cubic Hf3N4 (I-43d), -1.2% uniaxial strain along [111]
functional: GLLB-SC
calculated smallest valence-to-conduction band gap at the same k-point: 2.273 eV
expt.: unstrained Hf3N4 (I-43d): band gap = 2.05 eV (soft X-ray absorption and emission spectroscopy)

Np1 Rh2 Si2 (I4/mmm)
functional: PBEsol+SOC
net spin moment: 0.7 μ_B/atom

Br6 Cd1 Sn1 (R-3)
functional: HSE06 hybrid DFT
calculated band gap: 2.0 eV

Co1 Ge3 Lu1 (I4mm)
functional: DFT (PBEsol)
second-order elastic constant C33: 179.6 GPa
second-order elastic constant C44: 36.09 GPa
Poisson's ratio νH in the Hill approximation: 0.327
polycrystalline longitudinal sound velocity: 4.378 km/s
polycrystalline transverse sound velocity: 2.221 km/s
Debye temperature (elastic): 289.2 K

Ni3CuAl2 (P3m1)
functional: DFT-LDA
cell volume per atom: 11 Å3/atom

corundum-type Mg4Ta2O9 (P-3c1), P-3c1 atomic arrangement with 50% mixed pairs
functional: HSE06@PBE
calculated band gap: 6.2 eV

Fe2 O4 Yb1 (R-3m)
functional: SOGGA11
cell volume per atom: 12 Å3/atom
expt.: volume = 12.33 Å³/atom (diffraction)

Al2 Pt1 Ti1 (P4/mmm), with the lattice vectors of TiNiAl2
functional: HSE06 hybrid DFT
average DOS within approximately ±0.2 eV of the Fermi level: 0.242 states/eV per atom
Fermi-surface average of vF: 6.226 10⁵ m/s

Cs1 H4 Pt1 Rb1 (I-4m2), under uniaxial strain of -1% in the [100] direction
functional: DFT (PBEsol)
strain energy: 0.069 meV/atom
longitudinal stress in uniaxial tension (+) or compression (−): -0.102 GPa

Cr2 Hg1 O4 (I4_1/amd), biaxial ε∥ = -2%, (100) plane
functional: GW (G0W0 from r2SCAN)
calculated band gap: 1.7 eV

Bi1 O6 Pb2 Sc1 (R-3), under uniaxial strain of +1.5% in the [0001] direction
functional: WC
calculated band gap: 1.6 eV

Al1 Cd1 In1 S2 Te2 (C2)
functional: DFT-LDA
remark: doubtful: it includes the strain energy of another functional's geometry
E_f: -0.6 eV/atom

1T-NbS2 (P-3m1), pressurized to 2 GPa
functional: rev-vdW-DF2
calculated band gap: 0.0 eV
expt.: NbS2 (P63/mmc) at ambient pressure: band gap = 0 eV (a metal, no gap)

C8H10N14O4 (P-1), +2% biaxial strain in the (001) plane, other dimensions held
functional: rVV10
remark: doubtful
effective mass of electrons: 4.98 m0

O3 Sr1 Ti1 (R-3c)
functional: LAK
E_f: -3.5 eV/atom
expt.: O3 Sr1 Ti1 (Pm-3m): formation enthalpy = -1672.4 kJ/mol (298 K)

Ir2 Si3 Zr1 (I4/mmm)
functional: M11-L
average DOS within approximately ±0.4 eV of the Fermi level: 0.416 states/eV per atom

Cu2 In2 Sn3 (I4/mmm)
functional: DFT (PBEsol)
average DOS within approximately ±0.2 eV of the Fermi level: 0.420 states/eV per atom

Cr2 Cu3 Ge1 (P6_3/mmc)
functional: DFT (PBEsol)
remark: not the ground state
cell volume per atom: 13 Å3/atom

O6 Sr2 Ti1 Zr1 (P2_1/c), with the lattice vectors of Sr2ZrSnO6
functional: HSE06 hybrid DFT
calculated band gap: 4.0 eV

As1 Cd2 P3 Pb1 Sn1 (P1)
functional: MACE-MPA-0 (machine-learned potential)
shear modulus (VRH average): 16.00 GPa
VRH Young's modulus: 43.48 GPa
Poisson's ratio νH in the Hill approximation: 0.359
polycrystalline longitudinal sound velocity: 3.697 km/s
polycrystalline transverse sound velocity: 1.734 km/s
Debye temperature (elastic): 191.3 K

S1 Sb1 Sc1 (P4/nmm)
functional: PET-OMat-S (machine-learned potential)
cell volume per atom: 22 Å3/atom

Br2 Cl1 Rb3 (P-3m1), with the lattice vectors of Cs3ClBr2
functional: evGW0@r2SCAN
calculated band gap: 7.4 eV

A15 Mo3Si, biaxial ε∥ = +3%, (001) plane
functional: DFT (PBEsol)
cell volume per atom: 15 Å3/atom
expt.: unstrained Mo3Si (Pm-3n): volume = 14.61 Å³/atom (diffraction)

C2 Cl4 N3 P1 (Cmcm), under uniaxial strain of -3% in the [001] direction
functional: r2SCAN+D3(BJ)
remark: doubtful
effective mass of electrons: 3.49 m0